Q: What does rVV10 give for HgSiSe3 in Cm (at 1.5 GPa)?
A: The average volume per atom is 25.1 Å^3/atom.

Task: estimate the PET-MAD-S 1.6 (machine-learned potential) result for Ca3 Ge1 Se4 in Pm-3m, No. 221.
Answer: average volume per atom 25.5 Å^3/atom

Task: estimate the SevenNet-l3i5 (machine-learned potential) result for Pb1 Se2 Ta1 in P-6m2, No. 187.
Answer: average volume per atom 24.8 Å^3/atom
As measured, it has a volume of 23.96 Å³/atom (diffraction).

Task: estimate the DFT (PBE) result for Bi1 Lu1 Se8 Ta2 in Cm, No. 8.
Answer: average volume per atom 29.2 Å^3/atom

Q: What does MACE-MPA-0 (machine-learned potential) give for β-FeB in Pnma (-2% biaxial strain in the (001) plane)?
A: The average volume per atom is 7.6 Å^3/atom.
When unstrained FeB (Pnma) is measured, the volume is 8.23 Å³/atom (300 K, diffraction).

Q: What does r2SCAN+D3(BJ) give for Ga2TeSe in P-6m2 (at 4 GPa)?
A: The average volume per atom is 24.7 Å^3/atom.

Q: What does PET-OMat-S+D3(BJ) (machine-learned potential) give for WSSe in P-3m1 (P-3m1 order with 0% unlike pairs)?
A: The average volume per atom is 18.8 Å^3/atom.

Task: estimate the GFN1-xTB (tight binding) result for Nb1 S1 Se1 in R3m, No. 160.
Answer: average volume per atom 16.4 Å^3/atom

Task: estimate the DFT (r2SCAN) result for ordered In0.5Al0.5N in R-3m, No. 166.
Answer: average volume per atom 10.4 Å^3/atom

Task: estimate the DFT (PBE) result for Au3 Cu3 Sn2 in R-3m, No. 166.
Answer: average volume per atom 17.5 Å^3/atom

Task: estimate the DFT (PBEsol) result for Ru2IrNi in P-6m2.
Answer: average volume per atom 12.9 Å^3/atom

Task: estimate the DFT (LDA) result for GaAlSb2 in F-43m.
Answer: average volume per atom 28.3 Å^3/atom

Q: What does DFT (PBE) give for N2 Nb1 Ti1 in I41/amd, No. 141?
A: The average volume per atom is 10.2 Å^3/atom.

Task: estimate the DFT (PBE) result for C2 N3 Nb5 in Immm, No. 71 (+2.4% biaxial strain in the (001) plane).
Answer: average volume per atom 11.3 Å^3/atom

Q: What does PBE+D3 give for Sr1 Tl1 in Pm-3m, No. 221?
A: The average volume per atom is 34.1 Å^3/atom.
Experiment gives it a volume of 32.58 Å³/atom (diffraction).

Task: estimate the DFT (PBE) result for C1 Li2 Se3 in P63/mcm, No. 193.
Answer: average volume per atom 19.2 Å^3/atom

Task: estimate the DFT (r2SCAN) result for N2 Na4 Re1 S1 in P4/mmm, No. 123.
Answer: average volume per atom 16.7 Å^3/atom

Task: estimate the DFT (PBEsol) result for IrPd2NiSi2 in P3m1.
Answer: average volume per atom 13.8 Å^3/atom

Task: estimate the PBEsol+D3 result for Al4Se3S in R3m.
Answer: average volume per atom 23.7 Å^3/atom

Q: What does DFT (PBE) give for Mg1 O3 Ti1 in I4/mcm, No. 140?
A: The average volume per atom is 10.7 Å^3/atom.
Measurements on Mg1 O3 Ti1 (R-3) find a volume of 10.26 Å³/atom (diffraction).

Q: What does EAM (force field) give for hcp Co in P63/mmc?
A: The average volume per atom is 11.1 Å^3/atom.
In experiments on it, the volume is 11.08 Å³/atom (diffraction).

Q: What does PET-OMAD-S (machine-learned potential) give for Ag1 Al3 in Cmmm, No. 65?
A: The average volume per atom is 16.3 Å^3/atom.

Q: What does DFT (PBE) give for SnGeSi2O8 in P2/m (+2% uniaxial strain along [010])?
A: The average volume per atom is 9.6 Å^3/atom.

Q: What does MACE-MPA-0 (machine-learned potential) give for manganite (HMnO2) (at 16 GPa)?
A: The average volume per atom is 7.8 Å^3/atom.
In experiments on HMnO2 (P21/c) at ambient pressure, the volume is 8.45 Å³/atom (diffraction).